First-principles data

* AgPtSb (F-43m), on the lattice of CuPtSb: mBEEF calculated Eg 0.0 eV
* Hf₃Zr (Pmm2, #25): hybrid DFT (HSE06) density of states within about 0.2 eV of the Fermi energy 0.491 states/eV per atom, avg. Fermi velocity vF 5.438 10⁵ m/s
* NaLiCdO₂ (P3m1, #156): DFT (r2SCAN) (remark: without LO-TO splitting) maximum zone-center phonon frequency (no LO-TO splitting) 503 cm⁻¹
* CaPt3B2 (P6/mmm): MS-PBEl enthalpy of formation -0.6 eV/atom
* Cd3HgMn2Te6 (P3m1): WC (remark: not the ground state) highest spin moment of any atom 4.157 μ_B
* Sr₂Al₂O₅ (C2/m, #12): MACE-MPA-0 (machine-learned potential) enthalpy of formation -3.0 eV/atom
* LiCu₂VSe₃S (Cm, #8): DFT-PBEsol incompressibility 25 GPa
* ZrAgSn (I4mm), on the lattice of ZrAgAl: DFT (r2SCAN) mean NN distance 2.861 Å, average Sn-site bond length (12 nearest neighbors) 2.964 Å
* Ag₂SnSb (Fm-3m, #225): DFT (LDA) cell volume per atom 21 Å^3/atom
* SrMgIn₂Al (I-4m2, #119): DFT-PBEsol lowest ω_opt(Γ) (< 0 if imaginary) 63.48 cm⁻¹, basal-plane resistivity due to electron-phonon scattering at 300 K 13.79 μΩ-cm, c-axis electron-phonon resistivity at 300 K 35.52 μΩ-cm, electron-phonon mass enhancement parameter λ 0.267, mean free path le of conduction electrons at 300 K 14.50 nm
* TeSeO6 (R-3), +1.2% uniaxial strain along [0001]: GW (G0W0 from HSE06) calculated minimum direct energy gap 3.222 eV
* CuAgGeS₂Te (Cm, #8), +1.5% isotropic strain within the (010) plane: DFT-PBEsol cell volume per atom 23 Å^3/atom
* W3MoS4O4 (Pm), -3% uniaxial strain along [100]: HSE06+D3(BJ) calculated Eg 1.5 eV
* NbIrIn (P-62m, #189): hybrid DFT (HSE06) calculated Eg 0.0 eV
* In₄N₂PAs (I-4, #82): DFT (r2SCAN) (remark: without LO-TO splitting) maximum zone-center phonon frequency (no LO-TO splitting) 510 cm⁻¹
* TiHfZn₄ (F-43m, #216): HSE12 magnetization M 0.4 μB/atom
* wurtzite CdO, uniaxially strained by +2% along [1-100], zero transverse strain: DFT-PBEsol (remark: without LO-TO splitting) maximum zone-center phonon frequency (no LO-TO splitting) 419 cm⁻¹ [lab value: unstrained CdO (rocksalt, Fm-3m): highest zone-centre phonon 262 cm⁻¹ (infrared measurements)]
* Ta3NbW2C3 (P3m1): DFT-PBEsol (remark: without LO-TO splitting) maximum zone-center phonon frequency (no LO-TO splitting) 674 cm⁻¹
* HfAu4 (I4/m): BEEF-vdW density of states within about 0.2 eV of the Fermi energy 0.299 states/eV per atom
* Hf2Ti3MoN6 (P-3m1): PET-MAD-S 1.6 (machine-learned potential) incompressibility 243 GPa
* WO₂ (Fm-3m, #225): PBEsol+SOC density of states within about 0.4 eV of the Fermi energy 1.197 states/eV per atom
* HfPtCu₂ (P4/mmm, #123): hybrid DFT (HSE06) cell volume per atom 15 Å^3/atom
* beta-KrF₂, at 1.5 GPa: DD-PBE0 calculated Eg 6.8 eV
* KPF6 (Fm-3m): optB88-vdW enthalpy of formation -2.7 eV/atom [lab value: KPF6 (phase not stated): formation enthalpy -2350.6 kJ/mol]
* InAl₃SbAs₃ (Pm, #6): HISS cell volume per atom 25 Å^3/atom
* wurtzite-kesterite Ag₂ZnSiS₄, -3% strain applied along the [001] axis: LDA+U calculated minimum direct energy gap 1.709 eV [lab value: unstrained Ag2ZnSiS4 (monoclinic, Pc): band gap 3.28 eV (direct)]
* Cs₂LiTlCl₆ (Fm-3m, #225): DFT-PBEsol cell volume per atom 28 Å^3/atom
* ScRhPtZn (F-43m, #216): DFT-PBEsol cell volume per atom 15 Å^3/atom
* SrFeN (P4/nmm, #129): WC density of states within about 0.2 eV of the Fermi energy 0.298 states/eV per atom, degree of spin polarisation around EF -36.57 %, highest spin moment of any atom 2.272 μ_B
* chalcopyrite-type ZnSiP₂, -2% strain applied along the [110] axis: DFT-PBEsol (remark: doubtful) static εr 12 [lab value: unstrained ZnSiP2 (I-42d): static permittivity 11.2]
* Zr₂CS MAX phase (P6₃/mmc, #194): DFT-PBEsol basal-plane resistivity due to electron-phonon scattering at 300 K 11.20 μΩ-cm, c-axis electron-phonon resistivity at 300 K 19.83 μΩ-cm, electron-phonon mass enhancement parameter λ 0.139, mean free path le of conduction electrons at 300 K 23.00 nm [lab value: resistivity 176 μΩ cm (211 MAX phase, hexagonal, ceramic, 99.2% dense, 293.15 K, four-probe)]
* Al₂SbAs (P4/mmm, #123): DFT-PBEsol (remark: without LO-TO splitting) maximum zone-center phonon frequency (no LO-TO splitting) 275 cm⁻¹